First-principles data

DFT (PBEsol) predicts that B2 RuSc has a D(E) averaged from about 0.2 eV below to about 0.2 eV above EF of 0.902 states/eV per atom, an average Fermi velocity of 5.299 10⁵ m/s and a melting point of 1865 K. When RuSc (Pm-3m) is measured, the melting point is 2210 °C (CsCl type). DFT-LDA predicts that monoclinic Pb5Si2C3 (Cm) (remark: doubtful) has a D(E) averaged from about 0.2 eV below to about 0.2 eV above EF of 0.355 states/eV per atom. DFT (r2SCAN) predicts that a sheet of Ge2Sc2S5 has an E_vac − E_CBM of 4.99 eV. GW (G0W0 from PBE) gives tetragonal Al3As2Sb (I-4m2) a calculated energy band gap of 1.81 eV. DFT-LDA gives CuMn2BiSe4 (Cm) (+2% uniaxial strain along [010]) a largest single-site spin moment (m_max) of 4.215 Bohr magnetons. DFT (PBEsol) gives hcp cobalt (P63/mmc) ((0001) plane strained biaxially by -2%) (remark: doubtful) an average Fermi velocity of 3.474 10⁵ m/s and an E_strain of 14.40 meV/atom. rSCAN gives rhombohedral silver metaphosphate (AgPO3) (R3m) a volume of 13.8 A^3/atom. As measured, AgPO3 (P21/c) has a volume of 13.24 Å³/atom (293 K, diffraction). DFT (PBE) predicts that monoclinic Ni2CoCrB4 (Pm) has a minimum first-shell distance around Cr of 2.134 angstrom and a longest Cr–neighbour distance in the first coordination sphere of 2.179 angstrom. PET-OMat-S (machine-learned potential) predicts that monoclinic NbV2TiO8 (C2/m) ((010) plane strained biaxially by +1%) has a volume of 11.2 A^3/atom. MACE-MPA-0 (machine-learned potential) gives monoclinic CuMg5O6 (P2/m) a volume of 9.7 A^3/atom. PBE+D3(BJ) predicts that hexagonal MoSSe (P-6m2) has an elastic stiffness coefficient c33 of 64.45 GPa, an elastic stiffness coefficient c44 of 21.77 GPa and a ν_VRH of 0.202. SevenNet-0 (machine-learned potential) gives Pd2MnNiO4 (P2/m) (remark: without LO-TO splitting) an ω_max(Γ) of 568 cm^-1.